Within DFT (r2SCAN), tetragonal hafnium oxide is found to have a shear modulus of 64 GPa and a Young's modulus of 173 GPa. In the lab, HfO2 (P21/c) shows a shear modulus of 109.2 GPa (powder, sonic resonance at room temperature). In the lab, HfO2 (monoclinic, P21/c) shows a Young's modulus of 240 GPa (298 K).

CdSn2As2 in R-3m was studied in r2SCAN+rVV10, where its shear modulus equals 27 GPa and its Young's modulus equals 70 GPa.

Within DFT (r2SCAN), Lu17Al6VO36 in P1 is found to have a shear modulus of 80 GPa and a Young's modulus of 209 GPa.

Within DFT (r2SCAN), La7Ir3 in P63mc is found to have a shear modulus of 16 GPa and a Young's modulus of 44 GPa.